DFT results

## Pb2HfGeSi2N8 [#8]
GGA-PBEsol results
remark: doubtful: the gap is so narrow that the bands may be crossed or inverted
calculated band gap: 0.07 eV

## ZrSe2 [#14]
r²SCAN results
shortest Zr nearest-neighbor distance: 2.622 angstrom

## MnSe2 [#205]
LDA results
volume: 15.9 Å³/atom

## ordered AlAs0.8Sb0.2 [#119], (001) in-plane biaxial strain of -1%
GGA-PBEsol results
remark: doubtful
total (electronic + ionic) dielectric constant: 12.1

## HSnPO3, 2D form, uniaxial strain of +2.25% in the sheet plane, transverse to the shortest primitive vector
SCAN results
direction-averaged hole mass m_h (harmonic mean): 1.945 mₑ

## BiSbSeTe2, sheet
PET-MAD-S 1.6 (machine-learned potential) results
average two-dimensional elastic modulus E_2D: 50.31 N/m

## TaP [#187]
GGA-PBEsol results
remark: without LO-TO splitting
highest-frequency Γ mode without LO–TO splitting: 367 cm^-1
expt.: TaP (I41md): highest zone-centre phonon 411 cm⁻¹ (single crystal, Raman at room temperature)

## HfZrSnSe6, 2D form
GGA-PBEsol results
calculated band gap: 0.39 eV